Computed values

Within PBE, orthorhombic potassium copper vanadium selenide KCu2VSe4 (space group Ama2) ((100)-plane biaxial strain: -2%) is found to have an atomic volume of 25.1 Å^3/atom. Experiment gives unstrained KCu2VSe4 (Ama2) a volume of 24.37 Å³/atom (293 K, diffraction).